formula	symmetry	case	functional	volume [A^3/atom]	measured
PtSiS	Pca2₁, orthorhombic	-	DFT-r2SCAN	16.3	-
CaY3Al8	R3m	-3% biaxial strain in the (0001) plane	DFT-r2SCAN	19.5	-
In₂BiO₅	C2/c, monoclinic	-	MACE-MPA-0 (machine-learned potential)	14.7	-
Mn₂Fe₂Pt₄Ni₅	Cm, monoclinic	-	PET-OMat-S (machine-learned potential)	13.0	-
Ta₂Re₄Mo	C2/m, monoclinic	-	DFT-PBEsol	15.5	-
TiO2	P63/mmc	at 6 GPa	MACE-MPA-0 (machine-learned potential)	23.2	TiO2 (P42/mnm) at ambient pressure: volume = 10.41 Å³/atom (diffraction)
Pt2Ag3	I4/mmm	-	DFT (LDA)	15.5	-
InBi₂Se₄	R3̄m, rhombohedral	-	rVV10	28.9	-